First-principles data

Within MACE-MPA-0 (machine-learned potential), GeO₆SnZn₂ (R3) is found to have a bulk elastic modulus of 148 GPa. Within WC, AlAsInSb (Pm) is found to have a formation enthalpy of -0.19 eV per atom. Within DFT (PBE), awaruite (FeNi₃) (+1.5% [111] uniaxial strain) is found to have a V/N of 11.2 Å^3/atom. In experiments on unstrained FeNi3 (Pm-3m), the volume is 11.14 Å³/atom (diffraction). Bi₅SbTe₆ (P3m1) (-0.75% (0001) biaxial strain) was studied in GFN1-xTB (tight binding), where its V/N equals 30.1 Å^3/atom.